Calculated properties

Calculations on Ge2SbInS5 [#156] with r2SCAN+rVV10+SOC (remark: doubtful: it includes the strain energy of another functional's geometry) yield a ΔE_f of -0.40 eV atom⁻¹.

Calculations on intermetallic YZn5 [#191] with WC yield a ΔE_f of -0.31 eV atom⁻¹.

Calculations on InAlP2 [P-4m2] (+1% uniaxial strain along [110]) with GFN1-xTB (tight binding) (remark: without LO-TO splitting) yield a maximum zone-center phonon frequency (no LO-TO splitting) of 365 1/cm.

Calculations on La2ReO5 [P4/n] with GGA-PBEsol yield an isotropic shear modulus μ (Hill approximation) of 57.35 GPa, an E_VRH of 150.3 GPa, an elastic tensor component C11 of 238.3 GPa, an elastic tensor component C12 of 114.6 GPa and an elastic tensor component C13 of 89.33 GPa.

With GGA-PBE, we obtain for InScZnO4 [R3m] (+0.8% biaxial strain in the (11-20) plane) a calculated direct band gap of 1.783 eV.

With GGA-PBEsol, we obtain for ZnGeN2 [#156] an average volume per atom of 11.5 A^3/atom. Experiment gives ZnGeN2 (Pna21) a volume of 11.40 Å³/atom (diffraction).

With GGA-PBEsol, we obtain for FeSi2 (iron silicide) [#191] (remark: doubtful) a ΔE_f of 0.27 eV atom⁻¹. In experiments on FeSi2 (β-lebeauite, Cmce), the formation enthalpy is -19.4 kcal/mol, or -0.28 eV/atom (298 K).

With GGA-PBE, we obtain for Hf2Nb5N7 (hafnium niobium nitride) [#12] a density of electronic states g(E) within roughly 0.4 eV on either side of the Fermi level of 0.396 states/eV per atom.

Calculations on CuAu-ordered GaAlN2 [P-4m2] (+1.5% shear strain between [110] and [001]) with SevenNet-0 (machine-learned potential) yield an elastic strain energy of 1.112 meV atom⁻¹ and a shear component of the stress tensor of 2.126 GPa.

Calculations on a 2D sheet of NbSSe (+0.75% biaxial strain in its plane) with GGA-PBE yield a mean nearest-neighbour distance of 2.529 Å, a vertical height h between the lowest and highest atoms of 3.215 Å, a shortest center-to-vertex distance in the Se coordination polyhedron of 2.627 Å and a maximum distance from Se to its first-shell neighbors of 2.627 Å.

With EAM (force field), we obtain for intermetallic Fe3Co2Ni [#123] (+0.5% biaxial strain in the (100) plane) an elastic strain energy of 0.181 meV atom⁻¹ and a mean in-plane stress (negative in compression) of 0.502 GPa.

With PET-OMat-S (machine-learned potential), we obtain for BaNb3O6 [R3m] an average volume per atom of 13.0 A^3/atom. In experiments on it, the volume is 13.19 Å³/atom (diffraction).

Calculations on InGaS2 [R3m] with HSE06@PBE yield a calculated direct band gap of 1.650 eV.

With revPBE, we obtain for CdMnO2 (cadmium manganese oxide) [#166] (+2.25% biaxial strain in the (0001) plane, other dimensions held) (remark: not the ground state; doubtful) a density of electronic states g(E) within roughly 0.2 eV on either side of the Fermi level of 0.141 states/eV per atom and a spin polarization near the Fermi level of 85.23 %.

With PET-OMAD-S (machine-learned potential), we obtain for CuScTe2 (copper scandium telluride) [#166] a ΔE_f of -0.63 eV atom⁻¹.

With mBJ, we obtain for MgZn2O3 (magnesium zinc oxide) [#44] (+3% biaxial strain in the (001) plane) a calculated energy band gap of 3.24 eV. In the lab, MgZn2O3 (alloy, P63mc) shows a band gap of 3.99 eV (film, optical transmission).

Calculations on LaYLu2O6 [P-3m1] with GGA-PBE yield a hole effective mass (harmonic mean over directions) of 1.219 m₀.

With GGA-PBE, we obtain for HoV4B [P6/mmm] a ΔE_f of -0.01 eV atom⁻¹.

With GGA-PBEsol, we obtain for Ta3NbSe10 [Pmm2] (remark: doubtful: it includes the strain energy of another functional's geometry) a ΔE_f of -0.34 eV atom⁻¹.

Calculations on a 2D sheet of ReSSe with MACE-MPA-0 (machine-learned potential) (remark: without LO-TO splitting) yield a maximum zone-center phonon frequency (no LO-TO splitting) of 375 1/cm.

With GGA-PBEsol, we obtain for zinc-blende CuCl [F-43m] (started as zinc blende) a D_calc of 4.427 g/cm³, a mean nearest-neighbour distance of 2.293 Å, an a-axis lattice constant of 5.296 Å and a smallest separation between any copper atom and another atom of 2.293 Å. When it is measured, the density is 4.14 g/cm³ (γ, zincblende) and a = 5.41 Å (cF8).

With LDA, we obtain for Pb2ZrSnO6 (lead zirconium tin oxide) [#160] (-0.8% biaxial strain in the (0001) plane) a strain component in the direction normal to (0001) of 0.717 %.

Calculations on ordered CuIn0.5Ga0.5S2 [#82] (on the lattice of Cu2InGaSe4) with GGA-PBEsol yield a mean nearest-neighbour distance of 2.429 Å and a S-site bond length averaged over the 4 nearest neighbours of 2.454 Å.

Calculations on ordered PbS0.2Te0.8 [#139] (+1.5% biaxial strain in the (001) plane, other dimensions held) with GGA-PBE yield an elastic strain energy of 4.900 meV atom⁻¹ and a mean in-plane stress (negative in compression) of 1.499 GPa.

Calculations on HfTiNbN3 (hafnium titanium niobium nitride) [#156] with SevenNet-l3i5 (machine-learned potential) (remark: without LO-TO splitting) yield a maximum zone-center phonon frequency (no LO-TO splitting) of 553 1/cm.

Calculations on PtIrSi (platinum iridium silicide) [#216] with MACE-MPA-0 (machine-learned potential) yield a v_L (polycrystal) of 4.795 km s⁻¹, a S-wave velocity of the polycrystalline material of 2.383 km s⁻¹ and a Debye temperature Θ_D from the average sound velocity of 321.2 K.

With GGA-PBEsol, we obtain for wurtzite GaN [#186] (+2% biaxial strain in the (0001) plane) an average volume per atom of 11.7 A^3/atom. Measurements on unstrained GaN (P63mc) find a volume of 11.52 Å³/atom (diffraction).

Calculations on In4Al2P3Sb3 [#156] with PET-OMAD-S (machine-learned potential) yield a ΔE_f of -0.14 eV atom⁻¹.

With LDA, we obtain for TiMn2 Laves phase (+2% biaxial strain in the (0001) plane) a density of electronic states g(E) within roughly 0.4 eV on either side of the Fermi level of 1.310 states/eV per atom, an elastic strain energy of 11.02 meV atom⁻¹ and a mean in-plane stress (negative in compression) of 6.972 GPa.

With GGA-PBE, we obtain for In2GaAlS6 [R3] an average volume per atom of 20.9 A^3/atom.

With GFN1-xTB (tight binding), we obtain for ordered Ga0.25Al0.75As [#164] (-3.6% biaxial strain in the (11-20) plane, other dimensions held) (remark: doubtful: it relaxed to a cell whose proportions differ from the given one's by over 8%) an elastic strain energy of 27.06 meV atom⁻¹ and a mean in-plane stress (negative in compression) of -7.837 GPa.

Calculations on WPI [#187] with GGA-PBEsol (remark: doubtful: it includes the strain energy of another functional's geometry) yield a ΔE_f of 0.12 eV atom⁻¹.